Simulation summary

With DFT-LDA, we obtain for AlGa in R-3m (-1.5% biaxial strain in the (0001) plane, other dimensions held) a N(E) within ~0.2 eV of EF of 0.390 states/eV per atom and a Fermi-surface average of vF of 14.15 10⁵ m/s.

With BLYP, we obtain for LaNi4Si in Cmmm (keeping the LaNi4Co lattice) a N(E) within ~0.2 eV of EF of 0.626 states/eV per atom.

With GGA-PBEsol, we obtain for KScNb2O6 in I-42m a N(E) within ~0.2 eV of EF of 0.598 states/eV per atom.

Calculations on Bi2Te3-type In2Te3 in R-3m with HSE06+D3(BJ) yield a N(E) within ~0.2 eV of EF of 0.168 states/eV per atom.

With HSE, we obtain for B2 MnPd ((111)-plane biaxial strain: -3%, cell clamped out of plane) (remark: not the ground state) a N(E) within ~0.2 eV of EF of 0.464 states/eV per atom, an electron spin polarization in an energy window around EF of -42.60 %, a maximum site-projected spin moment of 4.420 μ_B, a strain energy Es of 27.99 meV/atom and an average in-plane stress (tensile positive) of -10.07 GPa. Experimentally, unstrained MnPd (CuAuI type, P4/mmm) has an ordered moment of 4.4 μB (for Mn, 298 K, neutron diffraction).

With HSE, we obtain for NbWPtCu in Pmm2 (under 8 GPa) a N(E) within ~0.2 eV of EF of 0.502 states/eV per atom and a Fermi-surface average of vF of 5.207 10⁵ m/s.

Calculations on Nb2PdS4 in C2/m with GGA-PBEsol yield a N(E) within ~0.2 eV of EF of 0.539 states/eV per atom, a VRH shear modulus G of 45.05 GPa, an E_Hill of 118.8 GPa, a Poisson's ratio (Hill) of 0.318, a speed of sound (longitudinal, polycrystalline) of 5.354 km s⁻¹ and a polycrystalline transverse sound velocity of 2.764 km s⁻¹.

With OFR2, we obtain for Mn6IrCo in P4/mmm a N(E) within ~0.2 eV of EF of 1.346 states/eV per atom.

Calculations on La3Cu2Sn4 in C2/m (keeping the La3Au2Sn4 lattice) with HSE yield a N(E) within ~0.2 eV of EF of 0.319 states/eV per atom.

With PBEsol+SOC, we obtain for C15 EuRh2 ((001)-plane biaxial strain: -3.6%, cell clamped out of plane) a N(E) within ~0.2 eV of EF of 2.255 states/eV per atom, a maximum site-projected spin moment of 6.343 μ_B and a magnitude of the largest atomic orbital magnetic moment of 0.645 μ_B.

With r²SCAN, we obtain for cubic perovskite BaFeO3 (uniaxially strained by +2.4% along [111]) a N(E) within ~0.2 eV of EF of 0.133 states/eV per atom, an electron spin polarization in an energy window around EF of 73.13 %, a maximum site-projected spin moment of 3.473 μ_B, a strain energy Es of 5.777 meV/atom and a tension-positive uniaxial stress of 6.524 GPa.

With GGA-PBEsol, we obtain for Mn2Mo3Pt2Ni3 in P4/mmm a N(E) within ~0.2 eV of EF of 0.877 states/eV per atom and an electron spin polarization in an energy window around EF of -5.82 %.

With DFT-LDA, we obtain for MnFePtNi in P4mm (remark: not the ground state) a N(E) within ~0.2 eV of EF of 1.409 states/eV per atom, a Fermi-surface average of vF of 2.005 10⁵ m/s, an electron spin polarization in an energy window around EF of -72.27 % and a maximum site-projected spin moment of 3.501 μ_B.

Calculations on CaScPb6 in P4/mmm with DFT-LDA (remark: doubtful) yield a N(E) within ~0.2 eV of EF of 0.633 states/eV per atom.

With HISS, we obtain for Ta4CoAl3 in Cm a N(E) within ~0.2 eV of EF of 0.258 states/eV per atom, an electron spin polarization in an energy window around EF of 4.78 % and a maximum site-projected spin moment of 2.190 μ_B.

With PBEsol+D3(BJ), we obtain for Au2AgSb in P4/mmm (remark: doubtful) a N(E) within ~0.2 eV of EF of 0.373 states/eV per atom.

With r²SCAN, we obtain for V3GeSi5 in I4mm a N(E) within ~0.2 eV of EF of 0.386 states/eV per atom.

With BEEF-vdW, we obtain for AlB2-type CrB2 in P6/mmm (+3% biaxial strain in the (0001) plane) a N(E) within ~0.2 eV of EF of 0.748 states/eV per atom, a Fermi-surface average of vF of 2.716 10⁵ m/s, an electron spin polarization in an energy window around EF of 57.36 % and a maximum site-projected spin moment of 1.653 μ_B. In the lab, unstrained CrB2 (hexagonal C32 (AlB2-type), P6/mmm) shows an ordered moment of 0.5 μB (single crystal, for Cr, neutron scattering).

With HISS, we obtain for CuFeBi in P4/nmm (+1.6% strain along [001], no Poisson relaxation) a N(E) within ~0.2 eV of EF of 0.216 states/eV per atom, an electron spin polarization in an energy window around EF of 20.34 % and a maximum site-projected spin moment of 3.061 μ_B.

Calculations on Ca2Sn4BiSb3 in Pm with MGGAC yield a N(E) within ~0.2 eV of EF of 0.328 states/eV per atom.

With r²SCAN, we obtain for InGa2BSb4 in R3m a N(E) within ~0.2 eV of EF of 0.059 states/eV per atom, a VRH shear modulus G of 31.66 GPa, an E_Hill of 79.82 GPa, an elastic stiffness constant C11 of 95.21 GPa, an elastic stiffness constant C12 of 34.92 GPa and an elastic stiffness constant C13 of 28.85 GPa.

Calculations on B11 TiAu in P4/nmm (uniaxially strained by -1.6% along [001]) with vdW-DF yield a N(E) within ~0.2 eV of EF of 0.553 states/eV per atom and a Fermi-surface average of vF of 3.853 10⁵ m/s.

With LAK, we obtain for SbSe in Imm2 ((010) in-plane biaxial strain of -3%) a N(E) within ~0.2 eV of EF of 0.064 states/eV per atom.

Calculations on Mg2AgAl in P6_3/mmc with MS-PBEl yield a N(E) within ~0.2 eV of EF of 0.300 states/eV per atom.